ordered Cd0.5Zn0.5O (space group Pc)
functional: DFT (r2SCAN)
average volume per atom: 12.6 Å³/atom

Cu (space group P6/mmm)
functional: DFT (r2SCAN)
average volume per atom: 11.6 Å³/atom
expt.: Cu (Fm-3m): volume 11.83 Å³/atom (diffraction)